Calculated properties

rhombohedral As1 Ge1 Na1 in R3m, #160 by PET-OMat-S (machine-learned potential) -> bulk modulus B0 33 GPa
cubic ordered W3Ge0.5Si0.5 in Pm-3, #200 by r2SCAN+SOC -> DOS within ~0.2 eV of EF 0.432 states/eV per atom
Ta2NbV2N5 in P3m1 by r2SCAN+SOC -> DOS within ~0.2 eV of EF 0.058 states/eV per atom
trigonal Mg1 O3 Zn2 in P3m1, #156, at 20 GPa by HSE -> calculated E_gap 3.3 eV [observed: Mg1 O3 Zn2 (alloy, P63mc): band gap = 3.99 eV (film, optical transmission)]